First-principles data

crystal & symmetry & system & measured & functional & remark & result \\
\hline
2H-WTe2 & - & Cl dopant on a Te site (Cl_Te), substitution level 1/16 & WTe2 (1T' monolayer, Pmn21): band gap = 0.06 eV (monolayer, film, ARPES) & TM & - & calculated widest gap near the Fermi level 0.229 eV; calculated gap between filled and empty levels 0.000 eV \\
cubic Mg6TiO8 & Fm-3m & neutral O-site vacancy (V_O) (6-fold site), 30-atom host supercell & - & B3PW91 & - & calculated widest gap near the Fermi level 2.359 eV; calculated gap between filled and empty levels 2.331 eV \\
anorpiment (As2S3) & - & - & As2S3 (amorphous): optical gap = 2.34 eV (optical absorption) & r²SCAN+D3(BJ) & - & calculated widest gap near the Fermi level 1.888 eV; calculated gap between filled and empty levels 1.888 eV \\
rhombohedral Bi2Se3 & - & Sb dopant on a Se site (Sb_Se) (3-fold site), substitution level 1/21 & undoped Bi2Se3 (R-3m): band gap = 0.3 eV (298 K) & HSE06+D3(BJ) & - & calculated widest gap near the Fermi level 0.480 eV; calculated gap between filled and empty levels 0.000 eV \\
tetragonal Ga2Te5 & I4/m & Zn dopant on a Te site (Zn_Te) (4-fold site), substitution level 1/20 & Ga2Te5 (I4/m): smallest direct gap = 1.36 eV (film, optical absorption corrected for scattering) & HSE06 & - & calculated widest gap near the Fermi level 1.563 eV; calculated gap between filled and empty levels 1.563 eV \\
LuScS2Br2 & - & neutral Lu-site vacancy (V_Lu) in a sheet, 36-atom host supercell & - & r²SCAN & doubtful: the moment doesn't fit the electron count, so bands are partly filled on this k-mesh & calculated widest gap near the Fermi level 1.969 eV; calculated gap between filled and empty levels 0.000 eV \\
hexagonal ordered GaTe0.5Se0.5 & P63mc & Sb dopant on a Te site (Sb_Te), 12.5% Sb doping, +0.8% biaxial strain in the (0001) plane & GaTe0.5Se0.5 (alloy, monoclinic, C2/m): band gap = 1.8 eV (nanostructure, photoluminescence) & r²SCAN+D3(BJ) & - & calculated widest gap near the Fermi level 0.477 eV; calculated gap between filled and empty levels 0.000 eV \\
KSO4 & P-1 & - & - & r²SCAN & - & calculated widest gap near the Fermi level 4.624 eV; calculated gap between filled and empty levels 4.624 eV \\
zircon-type ScVO4 & I41/amd & - & optical gap = 3.49 eV (77 K, lowest band of the luminescence excitation spectrum) & DD-r²SCANH & - & calculated widest gap near the Fermi level 4.892 eV; calculated gap between filled and empty levels 4.892 eV \\
trigonal Sc4InGa3N8 & P3m1 & - & - & r²SCAN+rVV10 & - & calculated widest gap near the Fermi level 1.724 eV; calculated gap between filled and empty levels 1.724 eV \\
monoclinic Pb7STe6 & C2/m & neutral S self-interstitial (S_i), 42-atom host supercell & - & GGA-PBEsol & - & calculated widest gap near the Fermi level 0.475 eV; calculated gap between filled and empty levels 0.475 eV \\
orthorhombic LaSe2 & Pma2 & Sb dopant on a Se site (Sb_Se) (site 4 of 4), substitution level 1/16 & LaSe2 (P21/c): band gap = 1.06 eV (film, optical transmission) & TASK & - & calculated widest gap near the Fermi level 0.505 eV; calculated gap between filled and empty levels 0.000 eV \\
La2WO6 & P21/c & neutral O vacancy (site 1 of 3), 36-atom cell & - & HSE06 & - & calculated widest gap near the Fermi level 2.828 eV; calculated gap between filled and empty levels 1.748 eV; net spin moment of the cell 2 μB; largest spin moment on one atom 0.519 μB \\
triclinic In5Ga2AsSb6 & P1 & neutral In-on-Ga antisite defect (In_Ga) (next to 2 As and 2 Sb), 28-atom host supercell & - & HSE06 & - & calculated widest gap near the Fermi level 0.235 eV; calculated gap between filled and empty levels 0.235 eV \\
tetragonal Rb2ZnGeSe4 & I-42m & P dopant on a Se site (P_Se), substitution level 1/16 & - & HSE06 & - & calculated widest gap near the Fermi level 1.223 eV; calculated gap between filled and empty levels 1.223 eV; net spin moment of the cell 1 μB; largest spin moment on one atom 0.449 μB \\
trigonal In2Ga5AlP8 & P3m1 & - & - & HSE06 & - & calculated widest gap near the Fermi level 1.549 eV; calculated gap between filled and empty levels 1.549 eV \\
spinel MgIn2Se4 & - & - & - & MS0 & - & calculated widest gap near the Fermi level 1.547 eV; calculated gap between filled and empty levels 1.547 eV \\
orthorhombic RbKPdBr4 & Pmmm & - & - & HSE06 & - & calculated widest gap near the Fermi level 2.726 eV; calculated gap between filled and empty levels 2.726 eV \\
InS & Pnnm & - & band gap = 2.11 eV (orthorhombic, single crystal, 10 K, optical absorption) & vdW-DF3-opt1 & - & calculated widest gap near the Fermi level 1.587 eV; calculated gap between filled and empty levels 1.587 eV \\
Si & P21/m & - & Si (Fd-3m): band gap = 1.1 eV (bulk) & GW (G0W0 from PBE) & - & calculated widest gap near the Fermi level 1.234 eV; calculated gap between filled and empty levels 1.234 eV \\
monoclinic YCuSe2 & P21/c & In dopant on an Y site (In_Y), substitution level 1/8 & - & r²SCAN+D3(BJ) & - & calculated widest gap near the Fermi level 0.681 eV; calculated gap between filled and empty levels 0.681 eV \\
rhombohedral Al6C3N2 & R-3m & H dopant on a C site (H_C) (4-fold site), substitution level 1/9 & - & GGA-PBEsol & - & calculated widest gap near the Fermi level 0.552 eV; calculated gap between filled and empty levels 0.000 eV \\
rutile (TiO2) & - & Re dopant on a Ti site (Re_Ti), substitution level 1/16 & undoped TiO2 (rutile, P42/mnm): band gap = 3.0 eV & r²SCAN+D3(BJ) & - & calculated widest gap near the Fermi level 0.974 eV; calculated gap between filled and empty levels 0.602 eV \\
monoclinic Y2HfO5 & C2/c & neutral O-site vacancy (V_O) (site 3 of 3), 32-atom host supercell & - & GGA-PBEsol & - & calculated widest gap near the Fermi level 2.847 eV; calculated gap between filled and empty levels 1.131 eV \\
monoclinic Ba2SiO2S2 & P21/m & Cl dopant on a S site (Cl_S) (5-fold site), substitution level 1/8 & - & HSE06 & - & calculated widest gap near the Fermi level 2.061 eV; calculated gap between filled and empty levels 2.061 eV; net spin moment of the cell 1 μB; largest spin moment on one atom 0.101 μB \\
monoclinic HgGa2S2Se2 & C2 & As dopant on a Se site (As_Se), 25% As substitution & - & optB86b-vdW & - & calculated widest gap near the Fermi level 0.749 eV; calculated gap between filled and empty levels 0.000 eV \\
Al7P4As3 & P1 & - & - & TASK & - & calculated widest gap near the Fermi level 2.387 eV; calculated gap between filled and empty levels 2.387 eV \\
rhombohedral KTe3O6F & R-3 & - & - & r²SCAN & - & calculated widest gap near the Fermi level 3.677 eV; calculated gap between filled and empty levels 3.677 eV \\
delafossite AgAlO2 & R-3m & - & optical gap = 3.6 eV (powder, diffuse reflectance) & r²SCAN & - & calculated widest gap near the Fermi level 1.866 eV; calculated gap between filled and empty levels 1.866 eV \\
monoclinic MgZn2Te3 & P21 & Sb dopant on a Mg site (Sb_Mg), substitution level 1/4 & - & HSE06 & doubtful & calculated widest gap near the Fermi level 0.515 eV \\
Cd2Zn3O5 & Imm2 & Cu substituting for Zn (site 1 of 2), 1 in 9 & Cd0.4Zn0.6O (alloy, wurtzite, P63mc): optical gap = 2.95 eV (direct, electrodeposited polycrystalline film, optical transmission) & HSE06 & - & calculated widest gap near the Fermi level 1.486 eV; calculated gap between filled and empty levels 1.486 eV; net spin moment of the cell 1 μB; largest spin moment on one atom 0.776 μB \\
Ba2LaTaO6 & C2/m & Mo substituting for Ta, 1 in 4 & - & r²SCAN+D3(BJ)-ATM & - & calculated widest gap near the Fermi level 2.330 eV; calculated gap between filled and empty levels 0.529 eV \\